DFT results

At the r2SCAN+U level, FeSbO4 (space group I-4m2) shows an electron band mass of 0.58 mₑ.
At the r2SCAN+U+rVV10 level, FeCdK₂Cl₆ (space group P1̄, No. 2) shows an electron band mass of 0.96 mₑ.
According to r2SCAN+rVV10, C₂₆H₃₈Ge₂N₄ (space group P1̄, No. 2) has an electron band mass of 2.10 mₑ.
At the r2SCAN+rVV10 level, C₅H₈N₄O (space group P2₁/c, No. 14) shows an electron band mass of 13.00 mₑ.
According to r2SCAN+rVV10, LaY2ScS6 (space group R3) has an electron band mass of 1.70 mₑ.
At the r2SCAN meta-GGA level, Mg₃Rb₄H₁₀ (space group Cmce, No. 64) shows an electron band mass of 0.57 mₑ.
According to r2SCAN+rVV10, C₄H₁₄Br₄N₂Sn (space group P2₁/c, No. 14) has an electron band mass of 2.00 mₑ.
According to r2SCAN meta-GGA, ThTl₃F₇ (space group Cm, No. 8) has an electron band mass of 1.10 mₑ.
At the r2SCAN meta-GGA level, Be₂KAsH₂ (space group Cmcm, No. 63) shows an electron band mass of 0.64 mₑ.
According to r2SCAN+rVV10, TaLi₂NaSe₄ (space group P4̄2m, No. 111) has an electron band mass of 1.70 mₑ.
At the r2SCAN+rVV10 level, C₁₅H₁₀BrFO₂S (space group P1̄, No. 2) shows an electron band mass of 3.80 mₑ.
According to r2SCAN meta-GGA, GaInZn₂O₅ (space group P6₃/mmc, No. 194) has an electron band mass of 0.24 mₑ. Experimentally, GaInZn2O5 (P63/mmc) has an electron mass of 0.2 m_e (Seebeck coefficient against carrier density).
According to r2SCAN meta-GGA, Sr2Sn(OH)8 (space group P21/c) has an electron band mass of 0.46 mₑ.
According to r2SCAN meta-GGA, KRhO2 (space group P63/mmc) has an electron band mass of 1.60 mₑ.
At the r2SCAN+U level, W₃Ce₂O₁₂ (space group C2/c, No. 15) shows an electron band mass of 2.80 mₑ.
At the r2SCAN+rVV10 level, Rb₄P₂S₆ (space group P2₁/c, No. 14) shows an electron band mass of 1.70 mₑ.
According to r2SCAN+rVV10, C₁₆H₁₂FNO₅S (space group P1̄, No. 2) has an electron band mass of 12.00 mₑ.
At the r2SCAN+rVV10 level, Sr2InSe4 (space group P-1) shows an electron band mass of 0.64 mₑ.
At the r2SCAN meta-GGA level, RhLi₂NaF₆ (space group R3, No. 146) shows an electron band mass of 15.00 mₑ.
At the r2SCAN+rVV10 level, C₁₇H₁₅FO₃S (space group P1̄, No. 2) shows an electron band mass of 17.00 mₑ.
At the r2SCAN+rVV10 level, NbRbOI₄ (space group C2, No. 5) shows an electron band mass of 1.80 mₑ.
At the r2SCAN meta-GGA level, BaCa(CO3)2 (space group P321) shows an electron band mass of 1.10 mₑ.
At the r2SCAN meta-GGA level, o-Cu₅CsS₃ shows an electron band mass of 0.64 mₑ.
According to r2SCAN+rVV10, NpBa₂Na₃Se₆ (space group C2/m, No. 12) has an electron band mass of 2.80 mₑ.